First-principles data

Calculations on hexagonal CsIr3O6 (space group P63/m, No. 176) with r2SCAN yield a V/N of 17.9 A^3/atom.
With r2SCAN, we obtain for Mg2Ti3O2N3 (space group I4/mmm) a V/N of 9.5 A^3/atom.
With HSE06, we obtain for triclinic Ca2MgTeO6 (space group P-1, No. 2) a V/N of 13.0 A^3/atom.
With r2SCAN, we obtain for rhombohedral SrY2Al2Ge2Te3 (space group R3m, No. 160) a V/N of 29.2 A^3/atom.
Calculations on TaMo35N19 (space group Cm) with r2SCAN yield a V/N of 11.9 A^3/atom.
With vdW-DF-cx, we obtain for monoclinic Sr4AsI5 (space group P2/m, No. 10) a V/N of 40.6 A^3/atom.
With r²SCAN+rVV10, we obtain for monoclinic K2CaSnF6 (space group Pc, No. 7) a V/N of 17.0 A^3/atom.
Calculations on orthorhombic RbCuThSeS2 (space group Cmcm, No. 63) with r2SCAN yield a V/N of 27.9 A^3/atom.
With r2SCAN, we obtain for cubic Hf3Al3C (space group Fd-3m, No. 227) a V/N of 16.4 A^3/atom.
With r²SCAN+U, we obtain for KCuCr2O4 (space group P-3m1) a V/N of 11.5 A^3/atom.
With r2SCAN, we obtain for cubic RhTe2 (space group Pa-3, No. 205) a V/N of 22.9 A^3/atom. Measurements on it find a volume of 22.27 Å³/atom (diffraction).
With r²SCAN+rVV10, we obtain for trigonal Zn8SeS7 (space group P3m1, No. 156) a V/N of 19.7 A^3/atom.
With r2SCAN, we obtain for tetragonal CsTaN2 (space group I-42d, No. 122) a V/N of 21.3 A^3/atom.
With r2SCAN, we obtain for NbOsSb (space group Pnma) a V/N of 18.1 A^3/atom.
Calculations on tetragonal Mg4Co2Rh5P6 (space group I4/mmm, No. 139) with r2SCAN yield a V/N of 13.7 A^3/atom.
With r2SCAN, we obtain for LaY2Ni2CuSi5Se (space group Pmmn) a V/N of 17.6 A^3/atom.